Calculated properties

Formula, Symmetry, System, Functional, Computed min. direct gap [eV], measured
tetragonal HfO2, -, -, hybrid DFT (HSE06), 6.500, "HfO2 (monoclinic, P21/c): smallest direct gap 5.61 eV (powder, 300 K, diffuse reflectance)"
rhombohedral BiAgSe2, "R-3m, #166", +2.4% equibiaxial strain in (11-20), HSE06@PBE, 1.278, -